DFT results

ordered Al2Se1.5Te1.5 [P2/m, No. 10], (001) biaxial strain, ε = -0.5%
functional: LDA
density of states within about 0.2 eV of the Fermi level: 0.179 states/eV per atom

SnSiO4 [Cmmm]
functional: PBE0
theoretical smallest direct gap: 4.360 eV

willemite-II Si3N4, +2.4% [001] uniaxial strain
functional: HSE06@PBE
theoretical smallest direct gap: 5.707 eV
experimental value: unstrained Si3N4 (γ, spinel, Fd-3m): band gap 5.05 eV

Bi2O2Se [I4/mmm, No. 139]
functional: LDA
volume: 18.1 Å³ per atom
experimental value: volume 18.49 Å³/atom (diffraction)

PbAlAsSe [P4/mmm, No. 123]
functional: PET-OMat-S (machine-learned potential)
shear modulus (Hill average): 28.10 GPa
Young's modulus (Hill average): 72.22 GPa
elastic constant C11: 90.30 GPa
elastic constant C12: 50.01 GPa
elastic constant C13: 25.25 GPa
elastic constant C33: 122.0 GPa

Pt3Au [Pm-3m], on the lattice of Fe3Au
functional: EAM (force field)
longitudinal speed of sound in a polycrystal: 5.143 km/s
transverse speed of sound in a polycrystal: 1.774 km/s
elastic Debye temperature: 255.8 K

GaN [P63/mmc], at 3 GPa
functional: LDA
volume: 14.0 Å³ per atom
experimental value: GaN (P63mc) at ambient pressure: volume 11.52 Å³/atom (diffraction)

NaS [Fm-3m, No. 225]
functional: PET-OMat-S (machine-learned potential)
volume: 23.6 Å³ per atom
experimental value: NaS (R-3m): volume 26.23 Å³/atom (diffraction)

Ga3AlP3As [Cm, No. 8], (010) biaxial strain, ε = +3%
functional: PBE
volume: 22.8 Å³ per atom

ZrW3O8 [P-4m2, No. 115]
functional: PBE
formation energy: -2.10 eV per atom

ScGaAlN3 [P3m1]
functional: PBE0
theoretical smallest direct gap: 4.021 eV

B20 RuSi, (001) biaxial strain, ε = +1.2%
functional: PBEsol
volume: 13.1 Å³ per atom

Ti4C3N [Pm-3m, No. 221]
functional: RPBE
volume: 10.2 Å³ per atom

Sc5InAlN7 [Cm, No. 8], -2.4% equibiaxial strain in (001), other strain components zero
functional: r²SCAN
mean distance to the nearest neighbour: 2.152 Å
shortest distance from Al to its first shell of neighbours: 2.116 Å
longest distance from Al to its first shell of neighbours: 2.128 Å

NaLiTa2O6 [R3], +1.5% uniaxial strain along [1-100]
functional: MACE-MPA-0 (machine-learned potential)
volume: 11.8 Å³ per atom

Ga2TeSe [R3m], at 8 GPa
functional: PBE+D3(BJ)
theoretical band gap: 0.00 eV
experimental value: GaTe0.5Se0.5 (alloy, monoclinic, C2/m): band gap 1.8 eV (nanostructure, photoluminescence)

CaPb3 [Pm-3m, No. 221]
functional: PBE
remark: doubtful: the k-mesh, or the interpolation on it, may be too coarse
density of states within about 0.2 eV of the Fermi level: 0.506 states/eV per atom
mean Fermi velocity: 4.814 10⁵ m/s

beta-LuBO3
functional: HSE06@PBE
theoretical band gap: 7.06 eV

TiSiTe, isolated sheet, lattice parameters set to ZrSiTe values
functional: HSE06
remark: doubtful: this k-mesh is coarse for a metal
work function: 4.96 eV

TaWSe2Te2 [P-6m2], at 4 GPa
functional: rev-vdW-DF2
lattice constant a: 3.435 Å
lattice constant c: 12.85 Å
density: 9.837 g/cm³
mean distance to the nearest neighbour: 2.653 Å
shortest distance from Te to its first shell of neighbours: 2.713 Å
longest distance from Te to its first shell of neighbours: 2.713 Å

Mo4SSeTe6 [Pm], +1.5% uniaxial strain along [010]
functional: rev-vdW-DF2
theoretical smallest direct gap: 0.835 eV

3C-SiC
functional: PBE
volume: 10.5 Å³ per atom
experimental value: volume 10.35 Å³/atom (diffraction)

ordered Al0.25Ga0.75Sb [P-43m, No. 215], -1.2% [111] uniaxial strain
functional: PET-MAD-S 1.6+D3(BJ) (machine-learned potential)
energy relative to the unstrained cell: 1.042 meV/atom
uniaxial stress, positive in tension: -1.025 GPa

ordered ZnS0.625Se0.375 [P3m1, No. 156]
functional: PET-OMat-S (machine-learned potential)
shear modulus (Hill average): 30.90 GPa
Young's modulus (Hill average): 79.68 GPa
elastic constant C11: 106.8 GPa
elastic constant C12: 46.17 GPa
elastic constant C13: 34.95 GPa
elastic constant C33: 122.0 GPa

Cd2AsBr [P3m1], +0.5% biaxial strain in the (0001) plane
functional: PBE
energy relative to the unstrained cell: 0.372 meV/atom
mean in-plane stress, positive in tension: 0.380 GPa

NbS2, sheet, +3% uniaxial strain in its plane, at right angles to a shortest lattice vector, other dimensions held
functional: PBEsol
density of states within about 0.2 eV of the Fermi level: 0.873 states/eV per atom
energy relative to the unstrained cell: 9.234 meV/atom
uniaxial stress, positive in tension: 3.078 N/m

LiInOTe [Pmm2]
functional: PBE
volume: 22.1 Å³ per atom

SnSi5C6 [Cm, No. 8], (001) biaxial strain, ε = -3.6%
functional: GFN1-xTB (tight binding)
volume: 11.1 Å³ per atom

BiCrTiO5 [C2/m, No. 12]
functional: PBE+U
largest spin moment on one atom: 2.930 μB

ZrMoN2 [P3m1], +1.12% shear strain between [0001] and [1-100]
functional: PET-OMAD-S (machine-learned potential)
energy relative to the unstrained cell: 0.746 meV/atom
shear stress: 1.936 GPa

Mn3PtCu2Al6 [P2/m], at 4.5 GPa
functional: PBE
volume: 13.1 Å³ per atom

InGaZnO4 [R3m, No. 160], +2.4% equibiaxial strain in (0001), other strain components zero
functional: PBE
mean distance to the nearest neighbour: 2.041 Å
shortest distance from In to its first shell of neighbours: 2.253 Å
longest distance from In to its first shell of neighbours: 2.259 Å